Computed values

Si6CGe5 (P3m1), (0001) in-plane biaxial strain of +1.5% / PBEsol (remark: doubtful) / strain energy per atom: 5.024 meV atom⁻¹
In5AlAs6 (Cm), uniaxial strain ε = -2% along [010] / PBE+D3(BJ) / V/N: 27.4 Å³/atom
HfSiO4 (Imm2) / PBEsol / ΔEf: -2.97 eV per atom [experiment: HfSiO4 (I41/amd): formation enthalpy -2050 kJ/mol (powder, 298 K, drop solution calorimetry)]
OsNbLi2O6 (R3), (0001) in-plane biaxial strain of -0.8% / PBE / a-axis lattice constant: 5.127 angstrom / c-axis lattice parameter: 13.81 angstrom / calculated density: 6.228 g/cm^3 / ⟨dNN⟩: 1.966 angstrom / minimum distance from Nb to its nearest neighbors: 1.963 angstrom / largest Nb–ligand distance in the first coordination shell: 2.021 angstrom
ilmenite-type lithium tantalate (R-3) / RPBE / orientationally averaged effective hole mass (harmonic average): 1.937 m_0
GaTlSSe (P-6m2) / LDA (remark: doubtful: it includes the strain energy of another functional's geometry) / ΔEf: -0.35 eV per atom
ordered NbTi3Si3.5Ge0.5 (Pmmm) / r²SCAN / a-axis lattice constant: 3.604 angstrom / unit-cell parameter b: 4.412 angstrom / c-axis lattice parameter: 15.11 angstrom / calculated density: 5.130 g/cm^3 / ⟨dNN⟩: 2.596 angstrom / minimum distance from Si to its nearest neighbors: 2.551 angstrom
CdN2 (I4/mmm) / PET-MAD-S 1.6 (machine-learned potential) / ΔEf: 0.28 eV per atom